DFT results

Sn2Ge2SSe3 in Pm
functional: rVV10
calculated lowest direct bandgap: 0.878 eV

half-Heusler VFeSb, lattice fixed to that of NbFeSb
functional: GGA-PBEsol
calculated lowest direct bandgap: 0.834 eV

ZnBAlS4 in I-4
functional: HSE06@PBE
calculated lowest direct bandgap: 4.014 eV

B6N5P in Cm, (001) plane strained biaxially by -2.4%
functional: GGA-PBE
calculated lowest direct bandgap: 1.880 eV

orthorhombic tridymite (SiO2) in C2221, +3% biaxial strain in the (100) plane
functional: HSE06@PBE
calculated lowest direct bandgap: 7.133 eV
expt.: unstrained SiO2 (P42/mnm): optical gap = 8.75 eV (single crystal, 290 K, optical absorption threshold)

tetragonal BaTiO3 in P4mm, +2.4% uniaxial strain along [110]
functional: GW (G0W0 from PBE)
calculated lowest direct bandgap: 3.429 eV
expt.: unstrained BaTiO3 (P4mm): smallest direct gap = 3.05 eV (298 K, optical absorption)

NaLiAl2Se4 in C2221
functional: HSE06@PBE
calculated lowest direct bandgap: 3.542 eV

InAlN2 in Cm, +1.5% uniaxial strain along [100]
functional: LDA
calculated lowest direct bandgap: 1.375 eV
expt.: Al0.5In0.5N (alloy, wurtzite, P63mc): optical gap = 2.56 eV (film, sputtered on sapphire, degenerate n-type 10^20-10^21 cm-3, Burstein-Moss shifted)

SnSe, sheet
functional: GGA-PBE
calculated lowest direct bandgap: 1.152 eV

MgCdZnTe3 in P3m1
functional: HSE06@PBE
calculated lowest direct bandgap: 1.612 eV

InGaO3 in R-3
functional: PBE0
calculated lowest direct bandgap: 3.920 eV
expt.: InGaO3 (β-Ga2O3 type, C2/m): band gap = 3.3 eV (approximate)

Ca2SnO4 in Pbam
functional: HSE06@PBE
calculated lowest direct bandgap: 4.536 eV
expt.: band gap = 5.05 eV

NaLiNb2O6 in R3
functional: GGA-PBE
calculated lowest direct bandgap: 4.072 eV

GeS, sheet, -1.5% biaxial strain in its plane
functional: GGA-PBEsol
calculated lowest direct bandgap: 1.747 eV

Al6InN7 in R-3m, pressurized to 6 GPa
functional: GGA-PBEsol
calculated lowest direct bandgap: 3.487 eV

K5NaTe3 in P-62m, lattice fixed to that of K5NaSe3
functional: HSE06@PBE
calculated lowest direct bandgap: 2.133 eV